Calculated properties

r2SCAN+rVV10 gives trigonal lead cadmium tin sulfide PbCdSnS3 in No. 156 a volume of 23.4 A^3/atom. r2SCAN gives monoclinic bismuth manganese selenide BiMnSe3 in No. 11 a total magnetic moment per atom of 0.73 Bohr magnetons per atom. LDA predicts that the neutral cesium self-interstitial in tetragonal cesium fluoride CsF2 in No. 139 (periodic cell with 30 atoms) (remark: doubtful: the run may have ended in a false, metastable or unconverged electronic or spin state) has a calculated largest eigenvalue gap in the neighborhood of the Fermi level of 0.712 eV and a calculated highest occupied to lowest unoccupied eigenvalue gap of 0.000 eV. MACE-MPA-0 (machine-learned potential) predicts that Ni substituting for Cr (site 1 of 2) in MoCrC2 in P-3m1 (1 in 8) has a substitutional energy of 1.50 eV. PBEsol gives the (10-10) face of hexagonal Ti2Al intermetallic in No. 189 (4.3 Å slab) a WF of 3.55 eV. PBEsol gives monoclinic Ba8Sr4O11N in No. 5 a lattice parameter along the a axis of 10.62 Å, a unit-cell parameter b of 7.664 Å and a lattice constant c of 12.65 Å. PBEsol gives chromium-site nickel in tetragonal CrMnRh4Al2 intermetallic in No. 123 (sublattice concentration 1/4) a density of states within about 0.4 eV of the Fermi energy of 0.704 states/eV per atom, a near-EF spin polarization of 58.87 %, a net spin magnetic moment per cell of 26.39 μB and a maximum site-projected spin moment of 3.573 μB. LDA gives chromium-site nickel in rhombohedral Y2CrFe intermetallic in No. 160 (sublattice concentration 1/7) (remark: doubtful: it includes the strain energy of another functional's geometry) a substitutional energy of -0.57 eV. WC gives the (11-20) surface of VFe4AlSi2 in R-3m (5.9 Å film) a WF of 4.77 eV. r2SCAN+D3(BJ) gives monoclinic In2Sb3GaTe9 in No. 8 a volume of 31.9 A^3/atom. r2SCAN gives indium-site tin (site 2 of 2) in orthorhombic cadmium indium selenide CdIn2Se4 in No. 42 (sublattice concentration 1/8) a calculated largest eigenvalue gap in the neighborhood of the Fermi level of 0.928 eV and a calculated highest occupied to lowest unoccupied eigenvalue gap of 0.000 eV. When undoped CdIn2Se4 (P-42m) is measured, the band gap is 1.55 eV (photocurrent spectral response in a photoelectrochemical cell). HSE06 predicts that TaIrO4 in C2/m has a volume of 13.1 A^3/atom. r2SCAN predicts that tetragonal ordered Ir3Sn0.75Ge0.25 in No. 111 (remark: doubtful: the cell and its end members may not have kept one structure) has a mixing enthalpy with respect to I4/mcm Ir3Ge and I4/mcm Ir3Sn of 38.68 meV atom⁻¹. r2SCAN gives the (11-20) rhombohedral ordered HfAs0.5P0.5 surface in No. 160 (5.5 Å slab) a γ_surf of 1.77 J m-2. r2SCAN gives orthorhombic Sb4SiSe4S4 in No. 44 a calculated band gap Eg of 0.89 eV. HSE12s predicts that orthorhombic HfTl2Ga intermetallic in No. 69 has a calculated band gap Eg of 0.00 eV.